Computed values

When AgCdGeNaSe4 (space group I-4) (+1% uniaxial strain along [100]) is calculated with DD-RSH-CAM, the calculated band gap is 2.33 eV. We ran HSE06 hybrid DFT on RbLiHfF6 (rubidium lithium hafnium fluoride) (space group P312) and found that its calculated band gap is 9.48 eV. We ran ωB97X on FrYSe2 (space group R-3m) (+1.6% uniaxial strain along [11-20]) and found that its calculated band gap is 7.03 eV. When ordered Sn0.125Si0.375Ge0.5 (space group R3m) is calculated with mBEEF, the calculated band gap is 0.29 eV. We ran HSE06 hybrid DFT on Hf2WS3Te3 (space group P3m1) and found that its calculated band gap is 0.00 eV. We ran TASK on CHfMoN (space group P31m) and found that its calculated band gap is 0.00 eV. We ran DFT-LDA on GeO7Sc2Si (space group Cm) (-2.25% biaxial strain in the (001) plane) and found that its calculated band gap is 4.47 eV. We ran HSE06 hybrid DFT on Cd4Se5TeZn2 (space group P3m1) (at 1.5 GPa) and found that its calculated band gap is 0.78 eV. When GeS2Se6Sn3 (space group P3m1) (-1.2% uniaxial strain along [1-100]) is calculated with HSE06+D3(BJ), the calculated band gap is 0.58 eV. We ran GW (G0W0 from r²SCAN) on BaCN2 (space group R-3m) and found that its calculated band gap is 4.66 eV. We ran HISS+SOC on Hf3As4 (space group I-43d) and found that its calculated band gap is 0.00 eV. When intermetallic Zr5Nb3 (space group P4/mmm) is calculated with WC, the calculated band gap is 0.00 eV. We ran PBEsol+D3 on In4NP3 (space group P-4m2) and found that its calculated band gap is 0.00 eV. We ran DFT-LDA on BaLi2Te2 (space group I4/mmm) and found that its calculated band gap is 1.00 eV. When O5Rb2SSe (space group P1) is calculated with DFT (PBEsol), the calculated band gap is 3.72 eV. We ran HSE06 hybrid DFT on Na2AgAs (sodium silver arsenide) (space group Cmcm) and found that its calculated band gap is 1.19 eV. In experiments on BaOSZn (orthorhombic), the band gap is 3.9 eV. We ran PBEsol+D3(BJ) on BaOSZn (space group P63mc) and found that its calculated band gap is 2.42 eV. When intermetallic WTaRu6 (space group P-6m2) is calculated with PBEsol+DMFT, the calculated band gap is 0.00 eV. When ScNi6P4 (scandium nickel phosphide) (space group P-6m2) is calculated with HSE06 hybrid DFT, the calculated band gap is 0.00 eV. When BaBiSb (space group Cmmm) (at 4.5 GPa) is calculated with DFT (PBEsol), the calculated band gap is 0.00 eV. We ran mBJ on brownmillerite-type In2O5Sr2 (+2% uniaxial strain along [001]) and found that its calculated band gap is 2.75 eV. When HScTe (space group P-6m2) is calculated with DFT-LDA, the calculated band gap is 0.41 eV. We ran DFT (PBEsol) on intermetallic CaZr2Ir2 (space group I4/mmm) and found that its calculated band gap is 0.00 eV. When FNO (space group P212121) (at 3 GPa) is calculated with DFT-LDA (remark: doubtful: the cells may differ in a second way, such as a distortion that only some of them made, so their differences needn't come from the stated change), the calculated band gap is 2.60 eV. In experiments on ScV0.5P0.5O4 (alloy, I41/amd), the band gap is 3.46 eV (295 K, diffuse reflectance). When O8PSc2V (space group I-4m2) is calculated with DD-RSH-CAM, the calculated band gap is 5.90 eV. When Pt3Se4Te2 (space group P3m1) (at 1 GPa) is calculated with rVV10, the calculated band gap is 0.00 eV. We ran DD-r²SCANH on Cs2CaI4 (cesium calcium iodide) (space group I4/mmm) (+1.6% biaxial strain in the (001) plane) and found that its calculated band gap is 6.25 eV. Measurements on unstrained GaLaO3 (orthorhombic perovskite, Pnma) find a band gap of 4.4 eV. When rhombohedral perovskite GaLaO3 (+3.6% biaxial strain in the (0001) plane, other dimensions held) is calculated with r2SCAN meta-GGA, the calculated band gap is 3.56 eV. When 312 MAX phase C2SnTi3 is calculated with HSE06 hybrid DFT, the calculated band gap is 0.00 eV. When two-layer pseudowollastonite (CaO3Si) (space group C2/c) (+2% biaxial strain in the (001) plane) is calculated with HSE06 hybrid DFT, the calculated band gap is 6.40 eV. We ran HSE06 hybrid DFT on ScAlN2 (space group I41/amd) (at 12 GPa) and found that its calculated band gap is 2.03 eV. When intermetallic CrFe4Pd (space group F-43m) is calculated with MS1, the calculated band gap is 0.00 eV.